Simulation summary

wolframite indium orthoniobate, external pressure of 4 GPa by r²SCAN → theoretical smallest direct gap 3.946 eV
orthorhombic zirconium(IV) molybdate, +1.6% biaxial strain in (001), no Poisson relaxation by r²SCAN+D3(BJ)-ATM → mean electronic relative permittivity 3.381, long-wavelength refractive index (mean over directions) 1.839
MgLa2Ca [P4/mmm, No. 123] by r²SCAN → phonon-limited resistivity at 300 K 71.4 μΩ cm
NaCl-type indium(II) telluride, uniaxial strain ε = -1% along [111] by GGA-PBEsol → theoretical band gap 0.00 eV; vs experiment: unstrained InTe (I4/mcm): band gap 0.22 eV (polycrystal, optical absorption)
ZnRuSr [P-6m2, No. 187] by PET-OMat-S (machine-learned potential) (remark: without LO-TO splitting) → top optical phonon 227 cm-1
AuLaSe2 [Pnnm, No. 58], biaxial ε_∥ = -3%, (010) plane by HSE06 → lowest optical phonon at the zone centre (negative if imaginary) 22.88 cm⁻¹
BiLaO2I2 [P4mm, No. 99] by SevenNet-l3i5+D3(BJ) (machine-learned potential) → energy of formation -2.09 eV/atom
ZnMgGeS4 [I-4, No. 82], uniaxial strain ε = +2.4% along [110] by DD-r²SCANH → theoretical smallest direct gap 4.081 eV
Ba2Mg3Al [R-3m] by OFR2 → energy of formation -0.12 eV/atom
trinickel silicide (Ni3Si) [Pm-3m, No. 221] by HSE06 → lowest optical phonon at the zone centre (negative if imaginary) 207.4 cm⁻¹
cadmium monoxide (CdO) [Pm-3n, No. 223] by HSE06 → theoretical band gap 1.58 eV; vs experiment: CdO (Fm-3m): optical gap 2.2 eV
chalcopyrite TlAgSe2 by r²SCAN (remark: without LO-TO splitting) → top optical phonon 175 cm-1
C54 Al2Ru, uniaxial strain ε = +0.75% along [010] by HSE06 → lowest optical phonon at the zone centre (negative if imaginary) 135.0 cm⁻¹
Rb2CP2 [C2/m, No. 12] by GGA-PBEsol (remark: doubtful) → hole mass (harmonic mean over directions) 1.263 m_e
Ga2InNAs2 [Imm2, No. 44], under +1.12% shear between [100] and [001] by HSE06 → energy relative to the unstrained cell 0.445 meV/atom, shear stress 0.636 GPa
AlGaCo2 [P4/mmm, No. 123] by LDA → density of states within about 0.2 eV of the Fermi level 0.567 states/eV per atom, mean Fermi velocity 2.567 10⁵ m/s
IrRh3 [Pm-3m, No. 221] by GGA-PBEsol → energy of formation -0.01 eV/atom
Nb2V3Fe [R-3m] by SevenNet-l3i5 (machine-learned potential) → bulk modulus 181 GPa
ZnIn2Zr3 [P4/mmm, No. 123] by r²SCAN → energy of formation -0.38 eV/atom
GaAgSc [P-6m2, No. 187], uniaxial strain ε = +0.75% along [1-100] by HISS → lowest optical phonon at the zone centre (negative if imaginary) 96.54 cm⁻¹
Ru2CdAl3 [Cmmm] by GGA-PBEsol → density of states within about 0.2 eV of the Fermi level 0.342 states/eV per atom, Drude plasma energy (mean over directions) 4.456 eV, resistivity times mean free path, ρλ (mean over directions) 14.73 10⁻¹⁶ Ω m²
RuCuAl4 [P4/mcc] by LDA → density of states within about 0.4 eV of the Fermi level 0.542 states/eV per atom
Ra2NaO6I [Fm-3m, No. 225] by HSE06 → theoretical smallest direct gap 4.316 eV, shear modulus (Hill average) 45.30 GPa, Young's modulus (Hill average) 114.2 GPa, elastic constant C11 132.3 GPa, elastic constant C12 52.98 GPa, elastic constant C44 49.52 GPa
LuOH [R-3m, No. 166] by HSE06 → mean electron mass 0.70 m_e